Simulation summary

- TaWV2Se8 in Imm2, Sb substituting for V, 1 in 4: PBEsol+DMFT max. long-lived d moment (PM state) 0.755 Bohr magnetons, largest instantaneous d-electron local moment 1.960 Bohr magnetons
- ScCuSSe(100) surface in C2/m, monoclinic, 6.2 Å thin film: HSE06 ionisation energy 5.20 eV
- Ti4Ir3 in P63/m: PET-OMAD-S (machine-learned potential) mean atomic volume 15.1 Å^3/atom
- RbSbS2 in P-1: HSE06 lattice parameter along the a axis 6.674 Å, lattice parameter b 6.629 Å, lattice parameter c 12.19 Å; vs experiment: a = 6.473, b = 6.473 Å (experimental cell quoted from the ICSD, on the paper's own axes)